Crystal, Space group, experiment, Functional, Volume per atom [Å³ per atom]
Ir2MoNbSi2, Pmc21, -, SevenNet-l3i5 (machine-learned potential), 14.8
As2S3, P21/c, volume = 23.14 Å³/atom (diffraction), MACE-MPA-0+D3(BJ) (machine-learned potential), 22.5
cubic perovskite HgCsCl3, -, volume = 32.20 Å³/atom (diffraction), TPSS, 31.3
zinc-blende aluminum arsenide, -, volume = 22.67 Å³/atom (diffraction), DFT (PBE), 23.5